Calculated properties

Crystal, Space group, Case, Functional, Result, expt.
Zn2HgCdTe3Se, "Cm, No. 8", -, DFT-HSE06, calculated band gap 0.94 eV, -
CuMgO2, "Cmme, No. 67", -1.5% uniaxial strain parallel to [010], DFT-r2SCAN, "density of states within about 0.2 eV of the Fermi level 0.249 states/eV per atom; energy relative to the unstrained cell 1.634 meV/atom; uniaxial stress, positive in tension -3.760 GPa", -
TiV2SiC4, "P3m1, No. 156", +2.25% uniaxial strain parallel to [0001], DFT-HSE06, lowest optical phonon at the zone centre (negative if imaginary) 103.8 cm⁻¹, -
zincblende GaN, -, -, PET-MAD-S 1.6 (machine-learned potential), volume 11.4 Å³ per atom, GaN (P63mc): volume = 11.52 Å³/atom (diffraction)